First-principles data

Al2B2N2AsP in No. 156, superlattice with 1/1 periodicity by MACE-MPA-0 (machine-learned potential) => V/N 12 Å^3/atom
ThPSe in No. 129 by r²SCAN => V/N 23 Å^3/atom
PdPtAs4 in No. 5, superlattice with 2/2 periodicity by PBEsol => V/N 19 Å^3/atom
Li2VS2 in Fmm2 by SevenNet-l3i5 (machine-learned potential) => V/N 18 Å^3/atom
PdPtNi2Ge4 in No. 6, superlattice with 1/1 periodicity by PET-OMat-S (machine-learned potential) => V/N 15 Å^3/atom
AlB2-type TiB2 by PBEsol => V/N 8 Å^3/atom; vs measured: volume 8.59 Å³/atom (diffraction)
bcc V by PBEsol => V/N 13 Å^3/atom; vs measured: volume 13.85 Å³/atom (diffraction)
In2PSb in No. 115 by PET-MAD-S 1.6 (machine-learned potential) => V/N 30 Å^3/atom
TiVSi2 in Immm by r²SCAN => V/N 14 Å^3/atom
TiSnSe4 in I-4, 1 + 1 superlattice by PW91 => V/N 32 Å^3/atom
HfSnGeSiO8 in No. 65, superlattice with 2/2 periodicity by r²SCAN => V/N 10 Å^3/atom
ScInB2N4 in No. 156, superlattice with 2/2 periodicity by PET-OMAD-S (machine-learned potential) => V/N 10 Å^3/atom
TiMo2RuCN in No. 44, superlattice with 1/1 periodicity by PET-OMAD-S (machine-learned potential) => V/N 12 Å^3/atom
Ba2TaSnO6 in No. 166, superlattice with 2/2 periodicity by PBEsol => V/N 15 Å^3/atom
HfScN2 in P4/nmm, 4 + 4 superlattice by PET-OMat-S (machine-learned potential) => V/N 12 Å^3/atom
Pb3CdSe4 in No. 166 by PBE => V/N 29 Å^3/atom
cubic CsCdBr3 by PBEsol => V/N 33 Å^3/atom; vs measured: volume 30.28 Å³/atom (diffraction)
NbWMo6 in Pmmm, 1 + 1 superlattice by r²SCAN => V/N 16 Å^3/atom
Li2AgBi in F-43m by PBEsol => V/N 19 Å^3/atom; vs measured: volume 19.10 Å³/atom (diffraction)
HfPdCdZn in Pmmm by PBEsol => V/N 17 Å^3/atom
Co2PdPtNi2 in No. 156, superlattice with 2/2 periodicity by PBEsol => V/N 12 Å^3/atom
SrH2 in No. 225 by PBE+D3(BJ) => V/N 16 Å^3/atom; vs measured: SrH2 (Pnma): volume 14.93 Å³/atom (293 K, diffraction)
Hg4TeSSe2 in No. 156, superlattice with 1/1 periodicity by PET-OMAD-S (machine-learned potential) => V/N 29 Å^3/atom
CuPt in No. 123, superlattice with 1/1 periodicity by PET-MAD-S 1.6 (machine-learned potential) => V/N 13 Å^3/atom